According to DFT (LDA), the (110) surface of Ni2PtFe (Pmmm) (4.2 Å film) (remark: doubtful: it includes the strain energy of another functional's geometry) has an E_surf of 2.5 J m⁻².
At the DFT-PBE level, the (11-20) surface of CaKCO3F (P-6m2) (7.7 Å film) shows a calculated E_g^dir of 3.821 eV.
According to DFT-PBE, the (11-20) surface of AgGdS2 (R3m) (8.8 Å film) has an E_surf of 0.4 J m⁻².
According to PBE+D3, a sheet of AlIn3Ga2Se6 (remark: doubtful: it includes the strain energy of another functional's geometry) has a ΔE_f of -0.5 eV atom⁻¹.
At the DFT-PBEsol level, SnPb2Se2Te (Immm) shows a V/N of 29 Å3/atom.
According to DFT-PBE, ordered Sn0.5Si0.5HfO4 (Imm2) has a calculated density of 7.559 g/cc, a mean nearest-neighbour (NN) spacing of 1.928 Å, a lattice constant a of 6.622 Å, a b-axis length of 6.728 Å, a c-axis lattice parameter of 6.230 Å and an average distance between Si and its 4 nearest neighbours of 1.814 Å.
According to HSEsol, the (100) surface of InGaAsSb (Pmm2) (10.9 Å film) has a valence band maximum below the vacuum level of 5.0 eV.
At the PBE+D3(BJ) level, ZrSeTe (P3m1) shows a V/N of 26 Å3/atom.
According to r²SCAN+D3(BJ), ReW2NbS8 (Pmm2) has a DOS near E_F (about ±0.4 eV) of 0.322 states/eV per atom.
According to SevenNet-l3i5 (machine-learned potential), the neutral O vacancy (site 1 of 4) in YNbO4 (yttrium niobate) (P2_1) (24-atom cell, from the pure elements) has a formation enthalpy of 4.7 eV.
According to DFT-PBEsol, the (111) surface of bcc iron (Im-3m) (9.7 Å film) (remark: doubtful) has a spin polarisation in the vicinity of the Fermi level of 15.09 %.
At the DFT-PBEsol level, Sn2SiGe7 (Cm) shows a DOS near E_F (about ±0.4 eV) of 0.066 states/eV per atom and an alloy formation enthalpy from the C2/m parent compounds SnGe4 and SnSi4 of 5.838 meV/atom.
According to DFT (LDA), ordered Sn0.75Si1.25GeC (P3m1) has a DOS near E_F (about ±0.4 eV) of 0.153 states/eV per atom.
At the DFT-PBEsol level, a (111) slab of CuAu3 (about 9 Å thick, with Mg for the outermost Au) shows a work function Φ of 4.2 eV.
According to PET-OMat-S (machine-learned potential), Sr6Si4Sb7Se (P1) (close pair) has a pair interaction energy E_int (negative values indicate attraction) of 0.937 eV.
At the DFT-PBE level, a two-dimensional structure of Pt2VSe6 (C2/m) (2 layers) (remark: doubtful: the cells may differ in a second way, such as a distortion that only some of them made, so their differences needn't come from the stated change) shows a valence band maximum below the vacuum level of 5.0 eV.
At the PBE0 level, rock-salt cesium fluoride (Fm-3m) shows a calculated largest eigenvalue gap in the neighborhood of the Fermi level of 8.119 eV and a calculated energy gap between occupied and unoccupied states of 8.119 eV. When it is measured, the band gap is 10.0 eV.
At the PW91 level, the (10-10) surface of hcp Ru (P63/mmc) (14.1 Å film) shows a DOS near E_F (about ±0.2 eV) of 1.219 states/eV per atom.
According to DFT-PBE, the (110) surface of GaPO4 (C2221) (4.8 Å film) (remark: doubtful: it includes the strain energy of another functional's geometry) has an E_surf of 0.5 J m⁻².
At the WC level, the (001) surface of AlMoB MAB phase (7.7 Å film) shows a DOS near E_F (about ±0.2 eV) of 0.500 states/eV per atom.
At the DFT-r2SCAN level, the (100) surface of GaIn2Te3 (Immm) (8.7 Å film) (remark: doubtful: it includes the strain energy of another functional's geometry) shows an E_surf of 0.3 J m⁻².
At the DFT-PBE level, the (010) surface of diaspore-type HGaO2 (7.4 Å film) (remark: doubtful: it includes the strain energy of another functional's geometry) shows an E_surf of 1.3 J m⁻².
At the rev-vdW-DF2 level, Al4P3As (Cm) shows a calculated bandgap of 1.4 eV.
According to DFT-PBE, Sn substituting for Hf in HfZr2N3 (P-3m1) (1 in 4) has a DOS near E_F (about ±0.4 eV) of 0.323 states/eV per atom.
According to revPBE+D3(BJ), In (indium) (P6_3/mmc) has a DOS near E_F (about ±0.2 eV) of 0.475 states/eV per atom and an average electron speed at the Fermi level of 13.27 10⁵ m/s.
According to DFT-PBEsol, the (110) surface of Ni3Fe2Mn (Pmmm) (8.1 Å film) has an E_surf of 2.4 J m⁻².
According to MACE-MPA-0 (machine-learned potential), a neutral Pd vacancy (5-fold site) in SrPd2As2 (P4/nmm) (30-atom cell, from the pure elements) has a formation enthalpy of 1.3 eV.
According to DFT-r2SCAN, a substitutional Bi impurity at the Ge site (site 1 of 5) in ordered Ge2.5Si0.5N4 (Pm) (1 in 10) has a lattice constant a of 7.960 Å, a b-axis length of 3.102 Å, a c-axis lattice parameter of 8.019 Å, a ⟨d⟩ from the doped site to its 4 NNs of 2.127 Å and a relative change in volume per atom of 4.012 %.
According to DFT-PBEsol, a neutral Ga-on-Al antisite in ordered Ga0.5Al0.5P (R3m) (28-atom cell) has an average outward displacement of the defect's nearest neighbors of -0.006 Å and a greatest distance moved by any host atom of 0.006 Å.
At the DFT-PBEsol level, ordered Al0.25In0.5Ga0.25Se (I222) (remark: doubtful: the cell and its end members may not have kept one structure) shows an alloy formation enthalpy from the I-42m parent compounds In3GaSe4 and Al3GaSe4 of 81.88 meV/atom.
At the DFT (LDA) level, the (001) surface of CdO (Fm-3m) (11.6 Å film) shows a calculated bandgap of 0.0 eV. As measured, bulk CdO (Fm-3m) has a band gap of 0.8 eV.
According to PBEsol+D3(BJ), the (001) surface of InSe (indium monoselenide) (Pnnm) (6.2 Å film) (remark: doubtful: it includes the strain energy of another functional's geometry) has an E_surf of 0.8 J m⁻².